Benchmark for ErNiB4 (I4/mmm)

Volume. Calculations give 9.82 Å³/atom with r²SCAN. Experiment gives 9.97 Å³/atom (diffraction).